DFT results

Formula & Symmetry & Case & lab value & Method & Remark & Result \\
\hline
zinc-blende InP & F-43m & - & volume = 25.27 Å³/atom (diffraction) & LDA & - & average volume per atom 25 A^3/atom \\
2H-GaAs & - & - & GaAs (F-43m): volume = 22.59 Å³/atom (diffraction) & Tersoff (force field) & - & average volume per atom 23 A^3/atom \\
magnesium nickel oxide MgNi$_{2}$O$_{4}$ & Fddd, No. 70 & - & - & PBE & not the ground state & net magnetization 0.0 Bohr magnetons per atom \\
mercury gallium aluminum oxide HgGaAlO$_{4}$ & R3m, No. 160 & - & - & PBEsol & doubtful & hole conductivity effective mass (directional harmonic mean) 0.757 m_0 \\
rock-salt ZrN & Fm-3m & -0.75% uniaxial strain along [001] & - & PBEsol & - & electronic density of states near the Fermi level (within about 0.2 eV) 0.324 states/eV per atom; ⟨v$_{F}$⟩ 10.38 10⁵ m/s; strain energy E$_{s}$ 1.149 meV per atom; longitudinal stress in uniaxial tension (+) or compression (−) -4.129 GPa \\
tungsten molybdenum sulfide WMoS$_{4}$ & - & 2D sheet, +3.2% uniaxial strain along the shortest lattice vector, other dimensions fixed & - & PBEsol & without LO-TO splitting & highest Γ-point phonon frequency 452 cm-1 \\
merenskyite (PdTe$_{2}$) & - & - & melting point = 1025 K & r2SCAN & - & electronic density of states near the Fermi level (within about 0.2 eV) 0.460 states/eV per atom; ⟨v$_{F}$⟩ 6.545 10⁵ m/s; T$_{m}$ 914.0 K \\
Cd$_{2}$SeTe & R3m, No. 160 & - & - & SevenNet-l3i5 (machine-learned potential) & - & average volume per atom 33 A^3/atom \\